Simulation summary

formula, symmetry, system, theory, cell volume per atom [Å³/atom], measured
SrPb5Te6, C2/m, at 1.5 GPa, PET-OMAD-S (machine-learned potential), 33, -
double perovskite barium calcium tungstate, Fm-3m, -, HSEsol, 14, Ba2CaWO6 (I4/m): volume = 14.76 Å³/atom (diffraction)